Q: What does r2SCAN+rVV10 give for orthorhombic Cd4 Rb3 (Cmcm)?
A: The volume per atom is 38.6 Å^3/atom.

Q: What does r2SCAN+rVV10 give for NdPtI (P-3m1)?
A: The volume per atom is 31.3 Å^3/atom.

Q: What does r2SCANh give for Cd2Ti3O8 (P63mc)?
A: The volume per atom is 12.3 Å^3/atom.

Task: estimate the vdW-DF3-opt2 result for trigonal ZrTe2 (zirconium ditelluride) (P-3m1).
Answer: volume per atom 29.5 Å^3/atom

Q: What does r2SCAN meta-GGA give for tetragonal Rh3 Ti2 (I4/mmm)?
A: The volume per atom is 14.7 Å^3/atom.

Task: estimate the r2SCAN meta-GGA result for monoclinic Cd1 Fe1 O4 (P2/c).
Answer: volume per atom 11.3 Å^3/atom

Q: What does r2SCAN meta-GGA give for Hf6Co16Ge7 (Fm-3m)?
A: The volume per atom is 13.1 Å^3/atom.

Q: What does r2SCAN meta-GGA give for CaNi2GeAs (I4mm)?
A: The volume per atom is 16.2 Å^3/atom.

Q: What does r2SCAN meta-GGA give for orthorhombic Cr1 Mn1 Sc1 (Amm2)?
A: The volume per atom is 17.6 Å^3/atom.

Task: estimate the r2SCAN meta-GGA result for Dy3MgMn4Si4 (P4mm).
Answer: volume per atom 18.6 Å^3/atom

Q: What does r2SCAN meta-GGA give for ZnZr6N4 (Cmcm)?
A: The volume per atom is 14.3 Å^3/atom.

Task: estimate the r2SCANh result for monoclinic Li2 Nb4 O11 (C2/c).
Answer: volume per atom 12.0 Å^3/atom

Q: What does HSE06 hybrid DFT give for rhombohedral Cu3 Mg2 O6 Sb1 (R-3c)?
A: The volume per atom is 11.9 Å^3/atom.

Q: What does r2SCAN+rVV10 give for orthorhombic Ba3 Bi5 (Fdd2)?
A: The volume per atom is 38.7 Å^3/atom.

Task: estimate the r2SCAN+U result for rhombohedral Al1 Cr1 O3 (R-3).
Answer: volume per atom 9.1 Å^3/atom

Q: What does HSE06 hybrid DFT give for B4 magnesium oxide?
A: The volume per atom is 11.8 Å^3/atom.
Experiment gives MgO (Fm-3m) a volume of 9.34 Å³/atom (diffraction).

Q: What does r2SCANh give for tetragonal Ga1 Na1 Te4 Zn2 (I-42m)?
A: The volume per atom is 31.1 Å^3/atom.

Q: What does r2SCAN meta-GGA give for La3Al2 (Immm)?
A: The volume per atom is 29.3 Å^3/atom.

Q: What does r2SCAN meta-GGA give for tetragonal Be1 Hg1 Se2 (I-42d)?
A: The volume per atom is 22.4 Å^3/atom.

Q: What does r2SCAN+U give for orthorhombic Ba3 Fe2 O5 (Immm)?
A: The volume per atom is 16.9 Å^3/atom.

Q: What does r2SCAN meta-GGA give for K2GeTe4 (P21/c)?
A: The volume per atom is 38.5 Å^3/atom.
In experiments on K2GeTe4 (P21/c), the volume is 37.42 Å³/atom (diffraction).

Q: What does r2SCAN+rVV10 give for BaAg2GeS4 (I-42m)?
A: The volume per atom is 23.2 Å^3/atom.
Experiment gives BaAg2GeS4 (I-42m) a volume of 23.36 Å³/atom (diffraction).

Task: estimate the r2SCAN+rVV10 result for monoclinic Mo1 Se1 Te1 (Cm).
Answer: volume per atom 23.3 Å^3/atom

Q: What does r2SCAN meta-GGA give for trigonal C3 Hf1 Zr2 (P-3m1)?
A: The volume per atom is 12.9 Å^3/atom.

Task: estimate the r2SCAN meta-GGA result for orthorhombic Fe1 P1 V1 (Pnma).
Answer: volume per atom 11.3 Å^3/atom

Task: estimate the r2SCAN+U result for triclinic Cr1 Mn3 O16 P4 (P1).
Answer: volume per atom 11.2 Å^3/atom

Q: What does r2SCAN+U give for Ga4V2O9 (P-3c1)?
A: The volume per atom is 9.9 Å^3/atom.

Q: What does r2SCAN+U give for Li2VF6 (P42/mnm)?
A: The volume per atom is 10.3 Å^3/atom.

Task: estimate the r2SCAN+rVV10 result for AgBSe2 (I-42d).
Answer: volume per atom 18.8 Å^3/atom

Task: estimate the r2SCAN meta-GGA result for C15 HfFe2.
Answer: volume per atom 14.4 Å^3/atom

Q: What does HSE06 hybrid DFT give for orthorhombic Ge1 Hg1 Li2 O4 (Pmn2_1)?
A: The volume per atom is 11.9 Å^3/atom.

Q: What does r2SCANh give for orthorhombic Li1 Nb2 O5 (Cmcm)?
A: The volume per atom is 12.5 Å^3/atom.